When trigonal CdHgZnS3 in P3m1 is calculated with PBEsol, the atomic volume is 23 Å3/atom.

When alpha-MoSi2 in I4/mmm is calculated with PET-OMAD-S (machine-learned potential), the atomic volume is 13 Å3/atom. Experimentally, it has a volume of 13.42 Å³/atom (diffraction).

When orthorhombic FeB in Pnma is calculated with MACE-MPA-0 (machine-learned potential), the atomic volume is 8 Å3/atom. When it is measured, the volume is 8.23 Å³/atom (300 K, diffraction).

We ran vdW-DF-C09 on tetragonal LaCoNiGe2 in P4/mmm (periodic 2/2 multilayer) and found that its near-Fermi-level density of states (DOS, window half-width ≈ 0.4 eV) is 0.829 states/eV per atom, its DOS spin polarization near EF is 5.13 % and its maximum local spin moment is 0.470 Bohr magnetons.

We ran PBE on tetragonal Zr2SiGeO8 in I-4 (remark: doubtful: it includes the strain energy of another functional's geometry) and found that its enthalpy of formation is -2.7 eV atom⁻¹.

When a two-dimensional (2D) nanosheet of Bi3N4 is calculated with PBE, the near-Fermi-level density of states (DOS, window half-width ≈ 0.2 eV) is 0.626 states/eV per atom.

When MnFeW2Si4 in Pmm2 (1 + 1 superlattice) is calculated with PBEsol, the near-Fermi-level density of states (DOS, window half-width ≈ 0.4 eV) is 0.660 states/eV per atom, the DOS spin polarization near EF is 0.75 % and the maximum local spin moment is 1.036 Bohr magnetons.

When Co2Pt3PdNi2 in Pmm2 is calculated with PBE, the magnetization M is 0.9 μ_B/atom.

We ran PBE+D3(BJ) on a two-dimensional (2D) nanosheet of GaTe and found that its calculated minimum direct band gap is 1.946 eV.

When orthorhombic Zn2Cd2S2TeSe in Fmm2 (periodic 1/1 multilayer) is calculated with PBEsol, the average bond length from Zn to its 4 closest atoms is 2.449 Å.

When Hf4CN in I-4m2 is calculated with PBEsol, the density is 12.97 g/cc, the mean NN distance is 2.226 Å, the length of lattice vector a is 4.487 Å, the length of lattice vector c is 9.409 Å and the average bond length from Hf to its 3 closest atoms is 2.240 Å.

When trigonal TiSnSe2S2 in P3m1 (periodic 4/4 multilayer) is calculated with PBE+D3(BJ), the density is 4.875 g/cc, the mean NN distance is 2.559 Å, the length of lattice vector a is 3.604 Å, the length of lattice vector c is 23.54 Å, the average bond length from S to its 3 closest atoms is 2.517 Å and the average bond length from Se to its 3 closest atoms is 2.618 Å.